DFT results

AlMnPt₂ [Cmmm, #65] / DFT (LDA) (remark: not the ground state; without LO-TO splitting) / highest-frequency Γ mode without LO–TO splitting 291 1/cm
SnZn4SSe4 [R3m] / DFT (LDA) / density of states N(E) averaged over approximately E_F ± 0.2 eV 0.117 states/eV per atom
S₂SeTeW₂ [P3m1, #156], under biaxial strain of -1% in the (0001) plane / MACE-MPA-0+D3(BJ) (machine-learned potential) / strain-induced change in total energy 2.725 meV per atom / average in-plane stress (tensile positive) -2.204 GPa
S₅TaTe₃W₃ [P3m1, #156] / DFT (LDA) (remark: doubtful: it includes the strain energy of another functional's geometry) / E_form -0.69 eV per atom
Cu₂O₃Sr [Cmmm, #65], -1.5% [001] uniaxial strain / MACE-MPA-0 (machine-learned potential) / V/N 13.5 A^3/atom
U [Cmcm, #63] / MACE-MPA-0 (machine-learned potential) / V/N 19.6 A^3/atom [measured: volume 20.58 Å³/atom (diffraction)]
Al₅NbTi₆ [P2/m, #10], under 8 GPa pressure / DFT-r2SCAN / maximum first-shell bond length around niobium 2.931 Å / ΔV/V -5.594 %
Ba₂OS₃Sn [Immm, #71] / DFT-PBEsol (remark: doubtful) / hole conductivity effective mass (directional harmonic mean) 0.680 m₀
Al₅Ni₄Ti [P4/mmm, #123], under biaxial strain of +2% in the (001) plane / DFT-PBEsol / optical reflectivity at a wavelength of 589 nm 49.45 % / refractive index n (λ = 589 nm) 2.436 / k at 589 nm 2.733 / refractive index n (λ = 193 nm) 1.595 / k at 193 nm 2.334
ordered Si₀.₅Ge₀.₅ [I4̄, #82], with the lattice vectors of SiSn / DFT-PBEsol / compression modulus 24 GPa
CaGaPt₂Y [Imm2, #44] / DFT-HSE06 / lowest Γ-point phonon frequency excluding acoustic modes (imaginary reported as negative) 82.42 1/cm
CsMgNaPb [Ama2, #40], -0.75% [001] uniaxial strain / DFT-r2SCAN / V/N 41.6 A^3/atom